First-principles data

1. Ni4GeSi3 (R3): SevenNet-0 (machine-learned potential) volume 11.8 Å³/atom
2. Sn2Cu3Ag3 (Pm), [010] axis strained uniaxially by +1.5%: PET-OMAD-S (machine-learned potential) volume 16.0 Å³/atom
3. PtZrS4 (P3m1): PBE+D3(BJ) volume 20.4 Å³/atom
4. AgO (P4_2/mmc), -1.6% equibiaxial strain in (001): r2SCAN meta-GGA volume 14.3 Å³/atom; vs expt.: unstrained AgO (C2/c): volume = 13.31 Å³/atom (diffraction)